Simulation summary

NaPd2H2 (I4/mmm) | DFT (r2SCAN) | energy of formation -0.20 eV per atom
NASICON-type silver titanium phosphate, treated as non-magnetic | hybrid DFT (HSE06) | theoretical band gap 3.88 eV
lanthanum hafnate pyrochlore(331) surface | DFT (r2SCAN) (remark: may be polar) | surface energy 1.42 J/m²
Mn24HfSi7O32F16 (Cm) | r²SCAN+U | bulk modulus 114 GPa
orthorhombic Ta3GeN (Cmcm, orthorhombic) | r²SCAN+rVV10 | bulk modulus 255 GPa
orthorhombic RuIn2 (Fddd, orthorhombic) | DFT (r2SCAN) | density 10.00 g/cm³ | energy above competing phases 187 meV/atom | cohesive energy 3.72 eV/atom | states at Fermi level 0.05 per eV per atom
triclinic Bi14WO24 (P1, triclinic), lead replacing bismuth (PbBi) | the study of a defect (r²SCAN, against HSE06's band edges, with one trapped carrier's self-interaction removed) | defect's formation energy in mid-gap, under the growth that favours it 0.34 eV
orthorhombic Ag3CuTa12O32 (P222, orthorhombic) | hybrid DFT (HSE06) | net moment 0.00 μB per atom
orthorhombic Ti2Ni3Ir3 (Pmmm, orthorhombic) | r²SCAN+rVV10 | net moment 0.11 μB per atom
BaV2O6 (C222) | r²SCAN+U | energy of formation -2.71 eV per atom [experiment: formation enthalpy -2282 kJ/mol, or -2.6279 eV/atom (298 K)]
trigonal Ba3Ga3Ge2TaO14 (P321, trigonal) | hybrid DFT (HSE06) | energy of formation -2.46 eV per atom
orthorhombic MgZn2O3 (Imm2, orthorhombic) | hybrid DFT (HSE06) | theoretical band gap 3.19 eV [experiment: MgZn2O3 (alloy, P63mc): band gap 3.99 eV (film, optical transmission)]
cubic Mg3NF3 (Pm-3m, cubic) | a hybrid's calculation of manganese's light (HSE06 ΔSCF on r²SCAN+U's structure, scaled to measurement) | energy of Mn²⁺'s emission 1.793 eV
orthorhombic Ba4Nb14O23 (Cmmm, orthorhombic) | DFT (r2SCAN) (remark: +1.39 eV on another face) | adsorption energy of H less that of OH by r2SCAN 0.56 eV
tetragonal HgBeSe2 (I-42d, tetragonal) | r²SCANh | theoretical band gap 1.92 eV
cubic Sm3Cu3Sb4 (I-43d, cubic), magnesium at an interstitial site (Mg_i) | a hydrogen-like model (on r²SCAN's band mass) (remark: a hydrogen-like estimate; 4f levels left out) | defect's donor level, below the conduction-band bottom 0.00 eV | defect's deepest level, from the nearer band edge 0.02 eV
rhombohedral Sc3Ir4In (R-3m, rhombohedral) | DFT (r2SCAN) | volume 16.5 Å³ per atom
rhombohedral Mg3MoO6 (R-3, rhombohedral) | r²SCAN+U | density 4.06 g/cm³ | energy above competing phases 58 meV/atom
orthorhombic Zr3Mn2Ga6 (Pmmn, orthorhombic) | DFT (r2SCAN) | net moment 0.00 μB per atom
YAlSi (Cmcm), (111) surface | DFT (r2SCAN) | work function 4.23 eV
orthorhombic Ca3Au3In (Pnma, orthorhombic) | DFT (PBEsol) | theoretical band gap 0.00 eV
rhombohedral CdGaSbTe (R3m, rhombohedral) | HSE06 with spin-orbit coupling where it matters, averaged at 300 K, over all directions | mean hole mass in HSE06 0.23 mₑ
triclinic Zr16Ta8AgC16 (P-1, triclinic), treated as non-magnetic | DFT (r2SCAN) | volume 14.9 Å³ per atom
Ta3Ga (Cmcm) | DFT (r2SCAN) | elongation of the equilibrium shape 1.02 | flatness of the equilibrium shape 1.06 | share of the equilibrium shape on its main form of face 28.5 % | mean surface energy of the equilibrium shape 2.40 J/m² | formation energy of a 5 nm particle 0.221 eV per atom | sphericity of the equilibrium shape 0.96